Calculated properties

DFT (PBEsol) gives HfTiSi$_4$ (#38) a lattice parameter a of 3.603 Å, a b lattice parameter of 3.589 Å, a lattice parameter c of 13.91 Å, a density of 6.250 g/cm³, an average nearest-neighbour interatomic distance of 2.525 Å and a d$_{min}$(Si–first shell) of 2.405 Å.

MACE-MPA-0 (machine-learned potential) gives CuZn$_2$O$_3$ (#8) an E$_{form}$ of -1.20 eV per atom.

DFT (PBE) gives RhNiGa$_9$ (#7) a lattice parameter a of 6.416 Å, a b lattice parameter of 6.423 Å, a lattice parameter c of 8.836 Å and a lattice angle β of the conventional cell of 92.90 degrees.

DFT (PBE) gives rhombohedral LaGaO3 (R-3c) a lattice parameter a of 5.595 Å, a lattice parameter c of 13.46 Å, a density of 7.006 g/cm³, an average nearest-neighbour interatomic distance of 2.086 Å, a d$_{min}$(La–first shell) of 2.412 Å and a maximum first-shell bond length around lanthanum of 2.412 Å. In the lab, it shows a = 5.579, c = 13.54 Å (high-temperature, LaAlO3 type, high-temperature phase, hexagonal axes). In the lab, LaGaO3 (perovskite, Pnma) shows a density of 7.208 g/cm³ (from unit-cell volume).

DFT (PBEsol) predicts that beta-silicon nitride (started as P63) has a total-energy difference E − E_I-43d of -84.00 meV atom⁻¹.

SCAN predicts that SnSi$_9$C$_2$ (#8) has a DOS within ~0.4 eV of E$_F$ of 0.099 states/eV per atom.

DFT (r2SCAN) predicts that WCu$_5$ (#182) (at 12 GPa) has a volume of 11.7 A^3/atom.

hybrid DFT (HSE06) gives Ge4Se3Te (P4mm) a theoretical band gap E$_g$ of 0.58 eV.

PET-OMat-S (machine-learned potential) predicts that Ni$_3$Sn$_3$Si (#8) (remark: without LO-TO splitting) has a highest Γ-point phonon frequency of 276 cm⁻¹.

PET-MAD-S 1.6 (machine-learned potential) gives hexagonal-diamond Ge (P63/mmc) a volume of 23.0 A^3/atom. In experiments on Ge (Fd-3m), the volume is 22.64 Å³/atom (298 K, diffraction).

PW91 predicts that Ti2NbMoAl12 (Pmmm) (-1.5% biaxial strain in the (100) plane) has a DOS within ~0.4 eV of E$_F$ of 0.309 states/eV per atom.

PET-OMat-S (machine-learned potential) predicts that V$_2$Co$_3$Cu$_3$ (#12) (-4.5% uniaxial strain along [001]) has an E(ε) − E(0) of 8.396 meV atom⁻¹ and an applied uniaxial stress (σ > 0 for tension) of -4.765 GPa.

PET-OMat-S (machine-learned potential) predicts that RuNi$_2$Ge$_6$ (#164) has a volume of 16.2 A^3/atom.

DFT (PBEsol) gives Ni$_3$Cu$_4$ (#139) an E$_{form}$ of 0.01 eV per atom.

DFT (PBEsol) predicts that CdZnO$_2$ (#115) (+1.5% uniaxial strain along [100]) has a min. optical phonon freq. at Γ (imag. as negative) of 94.90 cm⁻¹.

DFT (LDA) gives Li$_4$Fe$_3$NiO$_8$ (#166) a magnetic moment per atom of 0.28 μB per atom.

rVV10 gives Re$_4$S$_3$Te$_5$ (#156) a density of 9.049 g/cm³, an average nearest-neighbour interatomic distance of 2.591 Å, a lattice parameter a of 3.387 Å and an average nearest-neighbor distance at the 6-coordinate Re site of 2.643 Å.

DFT (PBE) gives zinc blende SiGe (remark: without LO-TO splitting) a highest Γ-point phonon frequency of 401 cm⁻¹. As measured, Si0.5Ge0.5 (diamond-type random alloy, Fd-3m) has a highest zone-centre phonon of 490 cm⁻¹ (film, 300 K, Raman scattering).

DFT (LDA) predicts that Na$_2$S (sodium sulfide) (#194) (at 4 GPa) has a hole effective mass m$_h$* harmonically averaged over directions of 0.508 m0.

MACE-MPA-0 (machine-learned potential) predicts that TiSiO$_4$ (titanium orthosilicate) (#3) (+4.5% shear strain between [100] and [001]) has an E(ε) − E(0) of 2.601 meV atom⁻¹ and a shear stress of 1.148 GPa.

PET-OMAD-S (machine-learned potential) predicts that IrCuAl$_2$ (#67) (+2.4% biaxial strain in the (010) plane, other dimensions held) has an E(ε) − E(0) of 18.86 meV atom⁻¹ and an average in-plane stress (tensile positive) of 8.934 GPa.

PBE+D3(BJ) predicts that IrSe$_2$ (iridium diselenide) (#164) (+1.2% biaxial strain in the (0001) plane) has a lattice strain perpendicular to the (0001) planes of -0.967 %.

MACE-MPA-0 (machine-learned potential) gives Na2MgSiO4 (C2221) a volume of 13.4 A^3/atom. Measurements on Na2MgSiO4 (Pc) find a volume of 12.65 Å³/atom (diffraction).

DFT (r2SCAN) predicts that ZrPbS (#129) (at 0.5 GPa) (remark: doubtful) has a D(E$_F$) of 0.305 states/eV per atom.